formula & space group & case & theory & remark & result & observed \\
\hline
NbTa2Si6 (001) surface & C222, orthorhombic & d_slab = 6.6 Å & PET-OMat-S (machine-learned potential) & - & surface energy γ 2.03 J m-2 & - \\
InBP2 (11-20) surface & P3m1, trigonal & d_slab = 7.2 Å & PET-OMat-S (machine-learned potential) & - & surface energy γ 0.08 J m-2 & - \\
SiGe5N8 & Pm, monoclinic & - & r2SCAN meta-GGA & - & Si3N4–Ge3N4 mixing energy (P63/m endmembers as reference) 10.13 meV/atom & - \\
GaInSeTe & R3m, rhombohedral & free-standing 2D crystal, 2-layer-thick film & PBE+D3(BJ) & - & cleavage energy E_cl 0.33 J m-2 & - \\
BaSrTi2O6 & P4mm & neutral O vacancy (site 4 of 4), 30-atom cell & DFT (PBE) & - & maximum host-atom displacement 0.263 Å & - \\
ZnCd & - & (11-20)-oriented film, ~9 Å thick, outermost Cd replaced by In & DFT (PBE) & - & near-Fermi-level density of states (DOS, window half-width ≈ 0.2 eV) 0.331 states/eV per atom & - \\
1T-PtSe2 & - & free-standing 2D crystal, 1L nanosheet & PET-OMAD-S (machine-learned potential) & doubtful: it includes the strain energy of another functional's geometry & formation energy -0.37 eV/atom & - \\
PbAs2O6 & P-31m, trigonal & - & MACE-MPA-0 (machine-learned potential) & - & bulk modulus 104 GPa & - \\
AgAu5 & - & (110)-oriented film, parent-cubic {210} orientation, thickness of about 8 Å, with replacement of the outermost gold by nickel & r2SCAN meta-GGA & doubtful & electron work function 4.35 eV & - \\
rhombohedral Bi2Te3 & R-3m, rhombohedral & - & CHGNet 0.3.0+D3(BJ) (machine-learned potential) & - & volume per atom 33.5 Å³ per atom & volume = 33.95 Å³/atom (diffraction) \\
Sn2Si3C2Ge3 (11-20) surface & R3m, rhombohedral & d_slab = 3.7 Å & r2SCAN meta-GGA & - & ionisation energy 4.62 eV & - \\
MoWSe4 & P-3m1, trigonal & point defect Se(Mo)⁰, 36 atoms per supercell & r2SCAN+D3(BJ) & - & average displacement of first-nearest-neighbor atoms away from the defect site 0.158 Å; maximum host-atom displacement 0.202 Å & - \\